Calculated properties

Crystal & Symmetry & Case & Theory & Remark & Result & lab value \\
\hline
Cd1 Ga1 In1 O4 & R3m & - & r²SCANh & - & calculated smallest direct gap 1.982 eV & - \\
Cl1 F6 K1 & R$\bar{3}$m & biaxial ε$_{∥}$ = +0.8%, (11$\bar{2}$0) plane & BLYP+D3 & doubtful & hole mass (harmonic mean over directions) 3.958 m_e & - \\
Ca2 Lu1 O6 Sb1 & C2/m & - & AM05 & - & mean electron mass 0.40 m_e & - \\
ZrPdSi & Pnma & +1.5% biaxial strain in the (001) plane & mBEEF & - & calculated band gap 0.00 eV & - \\
Na2 Se4 Sn1 Zn1 & Fmm2 & - & HSEsol & - & calculated band gap 1.63 eV & - \\
Ta3TiRh4Cu16 & P-43m & at 6 GPa & r²SCAN & - & volume 12.3 Å³/atom & - \\
Ga1 Ni1 Zr1 & P$\bar{6}$2m & - & PBEsol & - & volume 15.3 Å³/atom & - \\
ordered Ga$_{0.625}$Al$_{0.375}$Te$_{0.375}$Se$_{0.625}$ & P3m1 & under 2 GPa & GLLB-SC & - & calculated smallest direct gap 1.176 eV & - \\
CaZrPb2O6 & F-43m & - & SCAN & doubtful & hole mass (harmonic mean over directions) 1.529 m_e & - \\
Cs6OSe2 & P-3m1 & on the lattice of Rb6OSe2 & HSE06 & - & calculated smallest direct gap 3.524 eV; hole mass (harmonic mean over directions) 1.040 m_e & - \\
Mo2 Te6 W1 & C2/m & - & rev-vdW-DF2 & - & density of states within about 0.2 eV of the Fermi level 0.613 states/eV per atom & - \\
cubic perovskite lanthanum manganite & - & - & rev-vdW-DF2 & - & energy of formation -2.84 eV/atom & LaMnO3 (Pnma): formation enthalpy = -1425 kJ/mol (298.15 K, experimental standard enthalpy) \\